First-principles data

ZrNbC (P3m1) | optB88-vdW | D(E) averaged from about 0.2 eV below to about 0.2 eV above EF: 0.973 states/eV per atom | average vF: 2.806 10⁵ m/s
Hg2Mg2SeTe3 (P3m1), fixed Cd2Hg2SeTe3 cell | GGA-PBEsol | softest optical mode frequency at q = 0 (negative if unstable): 21.08 cm^-1
NiPd2 (I4/mmm) | BLYP | D(E) averaged from about 0.2 eV below to about 0.2 eV above EF: 1.395 states/eV per atom | average vF: 2.956 10⁵ m/s | DOS spin polarization near EF: -68.38 % | maximum site-projected spin moment: 0.827 μB
GaIn4P4Sb (Imm2), pressure: 1.5 GPa | TASK | theoretical Eg^dir: 1.126 eV
Al2CdO4 (P-42m) | GGA-PBEsol (remark: doubtful) | hole effective mass (harmonic mean over directions): 4.604 m_0
WZrSe3Te (P3m1) | r²SCAN+rVV10 | formation enthalpy: -0.79 eV atom⁻¹
NbLaBa2O6 (R-3), (0001) biaxial strain, ε = +1.6% | GGA-PBEsol | volume: 16.1 Å³ per atom [measured: unstrained NbLaBa2O6 (C2/m): volume 15.61 Å³/atom (300 K, diffraction)]
LiO (C2/m) | GGA-PBEsol | min. NN distance for Li: 1.955 Å
Al8P7As (F-43m) | GFN1-xTB (tight binding) | softest optical mode frequency at q = 0 (negative if unstable): 78.38 cm^-1
GaIn3PSb3 (Pm) | r²SCAN | volume: 31.1 Å³ per atom
ZnTe (F-43m), +1.5% uniaxial strain along [111], other dimensions held | HSE | theoretical Eg^dir: 2.135 eV [measured: unstrained ZnTe (cubic, F-43m): band gap 2.28 eV (300 K, direct)]
HgPb4S5 (R-3m) | r²SCAN | density ρ: 7.773 g/cm^3 | mean nearest-neighbour (NN) spacing: 2.926 Å | unit cell dimension a: 4.172 Å | c-axis lattice parameter: 50.59 Å | ⟨d⟩ from the Hg site to its 6 NNs: 2.821 Å
Pt4Cu (I4/m), ε_biax = +1.6% in the (001) plane, all other strains zero | MEAM (force field) | softest optical mode frequency at q = 0 (negative if unstable): 91.98 cm^-1
LiSr2AgO4 (P4/mmm), +1.5% uniaxial strain along [001] | HSEsol | theoretical Eg: 2.43 eV
Al3RhTi2 (P3m1) | PET-OMat-S (machine-learned potential) | formation enthalpy: -0.32 eV atom⁻¹
Pb5SSe2Te2 (R3m) | PBE0 | theoretical Eg^dir: 1.328 eV
YAuGa (P63/mmc) | HSE | Debye temperature from elastic constants: 287.2 K
PdZrGe2 (P4/nmm), fixed ZrAuGe2 cell | r²SCAN | electron-phonon resistivity at 300 K: 56.3 μΩ cm
BiCu2Tl (Pmmn) | GGA-PBEsol | volume: 20.0 Å³ per atom
CoMnB (Ima2) | HSE | volume: 9.8 Å³ per atom
Mg5ZnS2Te4 (P3m1), +2.4% biaxial strain in the (0001) plane, other dimensions held | HSE | theoretical Eg^dir: 2.448 eV | E_strain: 10.01 meV per atom | avg. in-plane stress (+ = tension): 2.188 GPa
2H-TaSe2 (P63/mmc), -0.8% uniaxial strain parallel to [1-100] | SCAN | theoretical Eg: 0.00 eV [measured: unstrained TaSe2 (P63/mmc): band gap 0 eV (a metal, no gap)]
MoW2Ta (Immm) | PBEsol+DMFT | long-time d-shell moment in the paramagnet (maximum over sites): 0.068 μB | largest instantaneous d-electron local moment: 1.710 μB | quasiparticle mass enhancement factor m*/mb: 1.018
In5Al3P8 (R3m) | PET-MAD-S 1.6 (machine-learned potential) | incompressibility: 70 GPa